DFT results

* T2-MgAl2C2, ε_biax = +0.8% in the (11-20) plane: PBEsol G_Hill 90.49 GPa, modulus of elasticity (Hill average) 220.8 GPa, energy relative to the unstrained structure 1.264 meV atom⁻¹, half-trace of the in-plane stress tensor (compression negative) 2.370 GPa, polycrystalline Poisson's ratio ν (Hill average) 0.220
* IrCuAl4 (I422, #97): PBEsol ρ_0 × λ (∥ c) 15.75 10⁻¹⁶ Ω m²
* LaNbSe4 (C2/c): PBEsol formation energy from the elements -1.16 eV per atom
* δ′-NbN (P6_3/mmc, #194), pressurized to 8 GPa: PBEsol electronic DOS in a window of about ±0.2 eV centered on the Fermi energy 0.195 states/eV per atom, mean Fermi speed 4.896 10⁵ m/s, Drude plasma energy ħω_p averaged over directions 3.572 eV, intraband plasma energy for polarisation parallel to the basal plane 3.333 eV, ω_p ∥ c 4.007 eV, orientationally averaged ρλ figure of merit 20.23 10⁻¹⁶ Ω m²; vs measured: NbN (Fm-3m): plasma energy = 10.6 eV (film, ellipsometry), plasma energy = 8.89 eV (film, Drude-Lorentz fit to a published dielectric function)
* MgB2SnO6 (R-3): PBEsol (remark: without LO-TO splitting) highest optical phonon frequency at Γ 1229 1/cm
* anti-CdI2-type Ag2O, lattice fixed to that of Ag2F: PBE electronic DOS in a window of about ±0.2 eV centered on the Fermi energy 0.877 states/eV per atom, mean Fermi speed 2.259 10⁵ m/s
* AlN, ε_biax = +2.4% in the (0001) plane: MEAM (force field) energy relative to the unstrained structure 11.76 meV atom⁻¹, half-trace of the in-plane stress tensor (compression negative) 6.772 GPa
* Ga2AlN3 (P3m1, #156): PBEsol elastic modulus C33 407.0 GPa, elastic modulus C44 94.60 GPa, polycrystalline Poisson's ratio ν (Hill average) 0.260, calculated Vickers hardness (empirical relation) 16.64 GPa, aggregate compressional wave velocity V_P 8.076 km/s, polycrystalline shear wave velocity 4.599 km/s
* AgCuAl (F-43m, #216), lattice fixed to that of RuCuAl: PBEsol electronic DOS in a window of about ±0.2 eV centered on the Fermi energy 0.354 states/eV per atom, mean Fermi speed 12.07 10⁵ m/s
* HfRuN (P3m1, #156): MACE-MPA-0 (machine-learned potential) G_Hill 47.70 GPa, modulus of elasticity (Hill average) 128.8 GPa, elastic modulus C11 192.0 GPa, elastic modulus C12 96.18 GPa, elastic modulus C13 112.0 GPa, elastic modulus C33 293.1 GPa
* HgZn2SSe2 (I-4m2, #119): optB88-vdW harmonic mean of the directional hole effective masses 0.146 m₀
* rock salt HfN (Fm-3m, #225): PBE+SOC electronic DOS in a window of about ±0.2 eV centered on the Fermi energy 0.301 states/eV per atom, mean Fermi speed 10.74 10⁵ m/s